Simulation summary

At the r2SCAN+U level, monoclinic Cs2CoO3 (C2, #5) shows a theoretical smallest valence-to-conduction band separation at the same k-point of 1.14 eV. At the DFT-HSE06 level, tetragonal RhAsO4 (I41md, #109) shows a theoretical smallest valence-to-conduction band separation at the same k-point of 1.81 eV. According to DFT-HSE06, Ba(XeF2)5(AsF6)2 (Fmmm) has a theoretical smallest valence-to-conduction band separation at the same k-point of 5.11 eV, a theoretical electronic band gap E_g with SOC included of 4.79 eV, a mass per unit volume of 3.82 g cm⁻³ and a decomposition energy ΔE_d (compound minus competing phases) of -25 meV/atom. At the DFT-HSE06 level, tetragonal SrBiO2Cl (I4mm, #107) shows a theoretical smallest valence-to-conduction band separation at the same k-point of 3.56 eV. In the lab, SrBiO2Cl (Cmcm) shows a band gap of 3.5 eV (powder). According to DFT-HSE06, NaLaMg4P4 (P2/c) has a theoretical smallest valence-to-conduction band separation at the same k-point of 1.96 eV. According to DFT-HSE06, triclinic HgGaCl4 (P-1, #2) has a theoretical smallest valence-to-conduction band separation at the same k-point of 4.00 eV. At the DFT-HSE06 level, trigonal SrTh2I6 (P-3m1, #164) shows a theoretical smallest valence-to-conduction band separation at the same k-point of 1.17 eV. At the DFT-HSE06 level, trigonal Cs3Bi2I6Cl3 (P-3m1, #164) shows a theoretical smallest valence-to-conduction band separation at the same k-point of 2.79 eV. Measurements on Cs3Bi2I6Cl3 (P-3m1) find an optical gap of 2.07 eV. At the DFT-r2SCAN level, trigonal BaMg2(PO4)2 (P321, #150) shows a theoretical smallest valence-to-conduction band separation at the same k-point of 5.52 eV. At the DFT-HSE06 level, hexagonal Ba2PbCl6 (P-62m, #189) shows a theoretical smallest valence-to-conduction band separation at the same k-point of 5.43 eV. According to DFT-HSE06, orthorhombic NaPbSbTe3 (Pmn21, #31) has a theoretical smallest valence-to-conduction band separation at the same k-point of 0.91 eV. According to r2SCANh, trigonal CaMg2Zn3P4 (P-3m1, #164) has a theoretical smallest valence-to-conduction band separation at the same k-point of 2.31 eV and a mass per unit volume of 3.62 g cm⁻³. At the DFT-HSE06 level, Si4BiAs3 (P-3m1) shows a theoretical smallest valence-to-conduction band separation at the same k-point of 0.73 eV. According to DFT-HSE06, hexagonal lithium potassium tungstate (P63, #173) has a theoretical smallest valence-to-conduction band separation at the same k-point of 6.30 eV. At the DFT-HSE06 level, tetragonal PbZrO4 (I41/a, #88) shows a theoretical smallest valence-to-conduction band separation at the same k-point of 2.97 eV. At the r2SCAN+rVV10 level, (H3O)K3(HSO4)4 (P1) shows a theoretical smallest valence-to-conduction band separation at the same k-point of 6.31 eV. At the DFT-HSE06 level, monoclinic Hg2AuS2F (C2, #5) shows a theoretical smallest valence-to-conduction band separation at the same k-point of 2.55 eV. At the r2SCAN+rVV10 level, monoclinic SrSnS2 (P21/c, #14) shows a theoretical smallest valence-to-conduction band separation at the same k-point of 1.73 eV. According to DFT-HSE06, trigonal CaZn2P2 (P-3m1, #164) has a theoretical smallest valence-to-conduction band separation at the same k-point of 1.88 eV, a mass per unit volume of 4.01 g cm⁻³ and a decomposition energy ΔE_d (compound minus competing phases) of -108 meV/atom. According to DFT-HSE06, ScInS2 (R-3m) has a theoretical smallest valence-to-conduction band separation at the same k-point of 2.12 eV. According to HSEsol, Cs2Zn3SnP4 (Cm) has a theoretical smallest valence-to-conduction band separation at the same k-point of 0.73 eV, a mass per unit volume of 4.76 g cm⁻³ and a decomposition energy ΔE_d (compound minus competing phases) of 2 meV/atom. At the DFT-HSE06 level, tetragonal ZnMnSe2 (P-4m2, #115) shows a theoretical smallest valence-to-conduction band separation at the same k-point of 2.84 eV. At the DFT-r2SCAN level, orthorhombic HZO (Cmmm, #65) shows a theoretical smallest valence-to-conduction band separation at the same k-point of 4.20 eV. According to DFT-HSE06, tetragonal KAgSe (P4/nmm, #129) has a theoretical smallest valence-to-conduction band separation at the same k-point of 1.39 eV. At the r2SCAN+rVV10 level, rock-salt rubidium bromide (Fm-3m, #225) shows a theoretical smallest valence-to-conduction band separation at the same k-point of 4.86 eV. Measurements on RbBr (Fm-3m) find a band gap of 7.7 eV (single crystal). At the DFT-HSE06 level, scheelite-type rubidium periodate shows a theoretical smallest valence-to-conduction band separation at the same k-point of 4.35 eV. According to r2SCAN+D4, orthorhombic LaMoN3 (Cmc21, #36) has a theoretical smallest valence-to-conduction band separation at the same k-point of 0.66 eV. According to DFT-r2SCAN, monoclinic strontium yttrium tantalate (C2/m, #12) (no spin) has a theoretical smallest valence-to-conduction band separation at the same k-point of 4.45 eV. In experiments on Sr2YTaO6 (P21/c), the optical gap is 4.7 eV (at room temperature, from the onset of optical absorption). According to DFT-HSE06, tetragonal potassium tetrabromoplatinate (P4/mmm, #123) has a theoretical smallest valence-to-conduction band separation at the same k-point of 2.76 eV. At the DFT-r2SCAN level, rhombohedral Li2RuSbO6 (R-3, #148) shows a theoretical smallest valence-to-conduction band separation at the same k-point of 1.39 eV. According to r2SCAN+rVV10, orthorhombic cesium tetrabromomanganate(II) (Pnma, #62) has a theoretical smallest valence-to-conduction band separation at the same k-point of 3.63 eV. At the DFT-HSE06 level, orthorhombic LiThFeH5 (C2221, #20) shows a theoretical smallest valence-to-conduction band separation at the same k-point of 1.21 eV.